DFT results

Task: estimate the DFT-PBEsol result for MnAu2 in I4/mmm.
Answer: magnetic moment per atom 1.33 μ_B/atom
Experiment gives it a saturation moment per atom of 1.16 μB (in a saturating field, field-induced ferromagnetic state, above 20 kOe).

Task: estimate the LAK result for Cl1 N1 V1 in Cmmm, no. 65 (6 GPa).
Answer: magnetic moment per atom 0.24 μ_B/atom

Q: What does SCAN give for B4 Mn1 Nb1 in Pmmm, no. 47 (+3% axial strain in the [010] direction)?
A: The magnetic moment per atom is 0.00 μ_B/atom.

Task: estimate the DFT-PBEsol result for NiFe2 in P-3m1.
Answer: magnetic moment per atom 1.88 μ_B/atom

Task: estimate the DFT-PBEsol result for Ir1 Ni1 Si2 V2 in R3m, no. 160 (using the V2CoNiSi2 cell parameters).
Answer: magnetic moment per atom 0.14 μ_B/atom

Q: What does DFT-PBE give for CsCl-type CoFe?
A: The magnetic moment per atom is 2.25 μ_B/atom.
In the lab, CoFe (Pm-3m) shows a net moment of 2.42 μB/atom (at room temperature, by vibrating sample magnetometry, on an annealed powder).

Q: What does PBE+U give for Al4 Mn2 O9 in Pbam, no. 55?
A: The magnetic moment per atom is 0.53 μ_B/atom.

Task: estimate the DFT-PBEsol result for In1 O4 V2 in Fd-3m, no. 227 (remark: not the ground state).
Answer: magnetic moment per atom 0.65 μ_B/atom